DFT results

When marrite (AgPbAsS₃) is calculated with HSE06, the calculated smallest direct gap is 2.102 eV.
We ran HSE06 on monoclinic SrSbS₂I in P2₁/m and found that its calculated smallest direct gap is 2.893 eV.
When the (010) surface of In5N2AsSb2 in Cm (8.0 Å film) is calculated with HSE06, the calculated smallest direct gap is 0.970 eV.
When the (11-20) surface of Hg2Zn2S3Te in P3m1 (4.0 Å film) is calculated with HISS, the calculated smallest direct gap is 3.274 eV.
When monoclinic BiInSb₂Te₆ in Pm is calculated with HSE06+D3(BJ), the calculated smallest direct gap is 0.990 eV.
When monoclinic In₅Cl₃I₂ in C2/m is calculated with GW (G0W0 from PBEsol), the calculated smallest direct gap is 2.202 eV.
When the (010) surface of PbSO3 in P21/m (5.3 Å film) is calculated with HSE06@PBE, the calculated smallest direct gap is 4.468 eV.
We ran HSE06 on Ga2GeS in I-42d and found that its calculated smallest direct gap is 1.580 eV.
We ran HSEsol on the (100) surface of Mg2CuInS4 in I-42m (14.0 Å film) and found that its calculated smallest direct gap is 2.407 eV.
We ran rev-vdW-DF2 on a 2D slab of alpha-SnSe (2-layer slab) and found that its calculated smallest direct gap is 0.963 eV. In the lab, bulk SnSe (orthorhombic layered, Pnma) shows a smallest direct gap of 1.06 eV (single crystal, 300 K, spectroscopic ellipsometry).
When In2STe2 in Imm2 is calculated with rev-vdW-DF2, the calculated smallest direct gap is 1.020 eV.
When GaP in P42/mnm is calculated with TPSS, the calculated smallest direct gap is 1.473 eV. When GaP (F-43m) is measured, the smallest direct gap is 2.77 eV (E0 transition).